- GaAsO4 [P21/c], no spin: r2SCAN+rVV10 computed Eg (direct) 3.45 eV
- ordered BeTe₀.₂₅Se₀.₇₅ [Pmn2₁]: DFT-HSE06 computed Eg (direct) 3.69 eV
- Sr₃PbSe₄ [Pm3̄m]: DFT-HSE06 computed Eg (direct) 1.79 eV
- ordered In₁.₂₅Ga₀.₇₅O₃ [P6₃/mmc]: DFT-HSE06 computed Eg (direct) 3.06 eV, computed energy gap including spin-orbit interaction 2.98 eV, density 6.79 g/cm3, energy relative to competing phases 30 meV per atom
- NaSc₆Hf₂N₉ [P6̄m2], no spin: DFT-r2SCAN computed Eg (direct) 1.57 eV
- NaPO₃ [P1̄]: DFT-HSE06 computed Eg (direct) 7.33 eV
- Zn4O3S [I-42m]: DFT-HSE06 computed Eg (direct) 2.35 eV
- GaCH₃Te [C2]: DFT-HSE06 computed Eg (direct) 2.66 eV
- Ba₄SnO₆ [R3̄c]: HSEsol computed Eg (direct) 4.19 eV, computed energy gap including spin-orbit interaction 4.18 eV, density 6.61 g/cm3, energy relative to competing phases 27 meV per atom
- Mg₂VS₃ [P3̄m1]: DFT-HSE06 computed Eg (direct) 2.80 eV
- Hg₂Ta₂O₇ [Fd3̄m]: DFT-HSE06 computed Eg (direct) 2.74 eV
- Na₃InGa₂O₆ [C2/m]: DFT-HSE06 computed Eg (direct) 4.56 eV, computed energy gap including spin-orbit interaction 4.45 eV
- Y₂Se₃ [Ia3̄]: DFT-HSE06 computed Eg (direct) 2.66 eV, computed energy gap including spin-orbit interaction 2.55 eV
- In₆As₂Se₅S [Cm]: DFT-HSE06 computed Eg (direct) 1.41 eV, computed energy gap including spin-orbit interaction 1.34 eV
- TiSnMoO₇ [P2₁/c]: DFT-HSE06 computed Eg (direct) 2.87 eV, computed energy gap including spin-orbit interaction 2.86 eV
- In₃Ga₄O₉(AsO₄) [R3̄]: DFT-HSE06 computed Eg (direct) 2.78 eV, computed energy gap including spin-orbit interaction 2.56 eV
- Li2Mg3SnP4 [I-42m]: HSEsol computed Eg (direct) 2.19 eV, computed energy gap including spin-orbit interaction 2.17 eV, density 2.65 g/cm3, energy relative to competing phases 31 meV per atom
- CuGaTeS [Cc]: r2SCAN+rVV10 computed Eg (direct) 0.94 eV
- NaInO2 [R-3m]: DFT-HSE06 computed Eg (direct) 3.67 eV, computed energy gap including spin-orbit interaction 3.59 eV; vs measured: band gap 3.85 eV (powder, diffuse reflectance), band gap 3.9 eV (powder)
- BeTe [P42/mnm]: DFT-HSE06 computed Eg (direct) 2.91 eV, computed energy gap including spin-orbit interaction 2.32 eV, density 4.84 g/cm3, energy relative to competing phases 69 meV per atom; vs measured: BeTe (zinc blende, F-43m): smallest direct gap 4.1 eV (300 K, optical reflection), band gap 2.8 eV (300 K, indirect, optical reflection); BeTe (zincblende, F-43m): density 5.09 g/cm³ (calculated (X-ray) density)
- KLi₂Ba₂H₅Cl₂ [I4/mmm]: DFT-HSE06 computed Eg (direct) 4.53 eV
- La2CdTe4 [Fd-3m]: DFT-HSE06 computed Eg (direct) 0.72 eV, computed energy gap including spin-orbit interaction 0.43 eV
- PbCu₂SiS₄ [Ama2]: DFT-HSE06 computed Eg (direct) 2.35 eV, computed energy gap including spin-orbit interaction 1.58 eV, density 5.00 g/cm3, energy relative to competing phases 11 meV per atom; vs measured: PbCu2SiS4 (α, trigonal): band gap 1.69 eV, density 5.0664 g/cm³ (calculated from X-ray cell)
- Ca₂MgSn₃Te₆ [P3̄m1]: HSE06+D3 computed Eg (direct) 1.24 eV, computed energy gap including spin-orbit interaction 0.86 eV, density 5.70 g/cm3, energy relative to competing phases 57 meV per atom